Simulation summary

Compound & Space group & Case & Theory & Remark & Result & expt. \\
\hline
Zr$_{2}$HfN$_{3}$ & P2/m, No. 10 & (001) in-plane biaxial strain of -1.5% & PBEsol & - & electronic DOS in a window of about ±0.4 eV centered on the Fermi energy 0.307 states/eV per atom & - \\
ordered SnW$_{0.5}$Mo$_{0.5}$S$_{4}$ & Pmm2, No. 25 & uniaxial strain ε = +3% along [100] & r2SCAN+rVV10 & - & electronic DOS in a window of about ±0.4 eV centered on the Fermi energy 0.284 states/eV per atom & - \\
Ta2MoCo9 & R3m & - & r2SCAN & - & electronic DOS in a window of about ±0.4 eV centered on the Fermi energy 0.837 states/eV per atom & - \\
Mo$_{2}$WTaSe$_{8}$ & P$\bar{6}$m2, No. 187 & - & GFN1-xTB (tight binding) & - & electronic DOS in a window of about ±0.4 eV centered on the Fermi energy 0.280 states/eV per atom & - \\
MoSnS$_{4}$ & P2$_{1}$/m, No. 11 & (001) in-plane biaxial strain of -1.5% & PBE+D3(BJ) & - & electronic DOS in a window of about ±0.4 eV centered on the Fermi energy 0.240 states/eV per atom; total energy per atom referenced to zero strain 5.442 meV/atom; average in-plane stress (tensile positive) -2.962 GPa & - \\
ordered Hf$_{0.5}$Zr$_{0.5}$VS$_{4}$ & P2/m, No. 10 & ISPIN = 1 & PBE+D3(BJ) & doubtful & electronic DOS in a window of about ±0.4 eV centered on the Fermi energy 0.576 states/eV per atom & - \\
Sn$_{2}$Ni$_{2}$CuAg$_{3}$ & Pm, No. 6 & - & PBEsol & - & electronic DOS in a window of about ±0.4 eV centered on the Fermi energy 0.418 states/eV per atom & - \\
Mo$_{2}$WZrSe$_{2}$Te$_{6}$ & Pm, No. 6 & - & rev-vdW-DF2 & - & electronic DOS in a window of about ±0.4 eV centered on the Fermi energy 0.440 states/eV per atom & - \\
MoSi$_{3}$C$_{4}$ & P3m1, No. 156 & - & PBE & doubtful: the average over energy may be far from the value at the Fermi level itself, and can even change the other way & electronic DOS in a window of about ±0.4 eV centered on the Fermi energy 0.229 states/eV per atom & - \\
HfNbTi2O8 & Pmmm & - & PBEsol & - & electronic DOS in a window of about ±0.4 eV centered on the Fermi energy 0.395 states/eV per atom & - \\
Ge$_{4}$Si$_{5}$C$_{5}$ & Cm, No. 8 & uniaxial strain ε = -3.6% along [100] & LDA & - & electronic DOS in a window of about ±0.4 eV centered on the Fermi energy 0.096 states/eV per atom & - \\
Nb$_{3}$ZrO$_{8}$ & Pm, No. 6 & in the ZrTi$_{3}$O$_{8}$ lattice & rSCAN & - & electronic DOS in a window of about ±0.4 eV centered on the Fermi energy 0.319 states/eV per atom & - \\
Sn$_{6}$C$_{5}$Ge & P3m1, No. 156 & - & rVV10 & - & electronic DOS in a window of about ±0.4 eV centered on the Fermi energy 0.195 states/eV per atom & - \\
L10 iron palladium & P4/mmm, No. 123 & FM & LDA & - & electronic DOS in a window of about ±0.4 eV centered on the Fermi energy 0.775 states/eV per atom; DOS spin polarization near E$_{F}$ -48.00 %; largest single-site spin moment (m$_{max}$) 2.790 μ_B & FePd (P4/mmm): ordered moment = 3.01 μB (for Fe, extrapolated from room temperature to 0 K, by neutron diffraction) \\
beta-molybdenum ditelluride & - & (001) in-plane biaxial strain of -0.8% & LDA & - & electronic DOS in a window of about ±0.4 eV centered on the Fermi energy 0.373 states/eV per atom; total energy per atom referenced to zero strain 1.287 meV/atom; average in-plane stress (tensile positive) -1.051 GPa & - \\
platinum diantimonide & Pa$\bar{3}$, No. 205 & in the AuSb$_{2}$ lattice & PBE & - & electronic DOS in a window of about ±0.4 eV centered on the Fermi energy 0.301 states/eV per atom & - \\
In$_{8}$Ni$_{2}$AuAg & P422, No. 89 & - & PBEsol & doubtful & electronic DOS in a window of about ±0.4 eV centered on the Fermi energy 0.440 states/eV per atom & - \\
Zr$_{2}$CO & R$\bar{3}$m, No. 166 & - & PBEsol & - & electronic DOS in a window of about ±0.4 eV centered on the Fermi energy 0.316 states/eV per atom & - \\
Ta4CN & P31m & - & PBEsol & - & electronic DOS in a window of about ±0.4 eV centered on the Fermi energy 0.331 states/eV per atom & - \\
ordered TiS$_{1.25}$Se$_{0.75}$ & P3m1, No. 156 & - & PBE+D3(BJ) & - & electronic DOS in a window of about ±0.4 eV centered on the Fermi energy 0.397 states/eV per atom & - \\
ordered WGe$_{0.5}$Si$_{1.5}$ & I4$_{1}$md, No. 109 & - & PBE & doubtful & electronic DOS in a window of about ±0.4 eV centered on the Fermi energy 0.155 states/eV per atom & - \\
Nb$_{4}$SbAsN$_{2}$ & Pc, No. 7 & - & PBEsol & - & electronic DOS in a window of about ±0.4 eV centered on the Fermi energy 0.512 states/eV per atom & - \\
SnSTe & P3m1, No. 156 & uniaxial strain ε = +2% along [0001] & r2SCAN+D3(BJ) & - & electronic DOS in a window of about ±0.4 eV centered on the Fermi energy 0.268 states/eV per atom; total energy per atom referenced to zero strain 0.772 meV/atom; uniaxial stress (tension positive) 0.437 GPa & - \\
Pd2Ni6Ge7Si & Pm & -0.5% biaxial strain in the (001) plane & r2SCAN & - & electronic DOS in a window of about ±0.4 eV centered on the Fermi energy 0.297 states/eV per atom; total energy per atom referenced to zero strain 0.647 meV/atom; average in-plane stress (tensile positive) -1.218 GPa & - \\